CrSbBi (C2/m) was studied in r2SCAN+rVV10, where its ⟨d<sub>NN</sub>⟩ (Cr site, 13-fold coordination) equals 2.804 Å.
AuZn<sub>5</sub> (P-62m) was studied in r2SCAN, where its density of states N(E) averaged over approximately E<sub>F</sub> ± 0.2 eV equals 0.156 states/eV per atom.
In experiments on unstrained Ag3Sn (Pmmn), the band gap is 0 eV (a metal, no gap). Within HISS, orthorhombic Ag<sub>3</sub>Sn (+1% biaxial strain in the (100) plane) is found to have a theoretical electronic band gap of 0.00 eV.
HfPtSe<sub>4</sub> (P1) (Cm order with 33% unlike pairs) was studied in MACE-MPA-0+D3(BJ) (machine-learned potential), where its average volume per atom equals 22.8 Å³ per atom.
PbZn<sub>4</sub>Se<sub>5</sub> (I-4m2) was studied in TASK, where its theoretical electronic band gap equals 2.10 eV.
Within MACE-MPA-0 (machine-learned potential), Sc<sub>2</sub>Ni<sub>9</sub>Ga (P4/mmm) is found to have an average volume per atom of 12.4 Å³ per atom.
Within SevenNet-l3i5 (machine-learned potential), Pt3Ag5 (Cmmm) is found to have an arithmetic mean of the Voigt and Reuss shear moduli of 36.71 GPa, an E<sub>Hill</sub> of 100.9 GPa, a ν (Hill average) of 0.374, a longitudinal sound speed in the polycrystalline material of 3.651 km/s, a polycrystalline transverse sound velocity of 1.639 km/s and a θ<sub>D</sub>^el of 213.7 K.
Ag<sub>5</sub>PdAl (P1) (at 8 GPa) was studied in LDA, where its theoretical electronic band gap equals 0.00 eV.
Within rMS-RPBEl, Mg<sub>2</sub>MnCl<sub>6</sub> (C2/m) (spins alternating (110) planes) is found to have a largest local magnetic moment (spin contribution) of 4.517 Bohr magnetons.
Experimentally, MoAl5 (P6322) has a volume of 15.43 Å³/atom (diffraction). MoAl5 (P6322) was studied in r2SCAN+rVV10, where its average volume per atom equals 15.1 Å³ per atom.
Within TM, gamma-MgH2 (Pbcn) (-0.8% uniaxial strain along [010]) is found to have a hole effective mass (harmonic mean over directions) of 1.158 m_0, a ΔE vs. the undeformed cell of 0.230 meV atom⁻¹ and a uniaxial stress (tension positive) of -0.744 GPa.
W<sub>6</sub>Si<sub>3</sub>C<sub>2</sub>N (P2) (+1% biaxial strain in the (001) plane) was studied in r2SCAN, where its average volume per atom equals 13.2 Å³ per atom.